Calculated properties

Experiment gives HfO2 (P21/c) a shear modulus of 109.2 GPa (powder, sonic resonance at room temperature). Experiment gives HfO2 (monoclinic, P21/c) a Young's modulus of 240 GPa (298 K). HfO<sub>2</sub> in Pbca was studied in r2SCAN, where its shear modulus equals 107 GPa and its Young's modulus equals 277 GPa.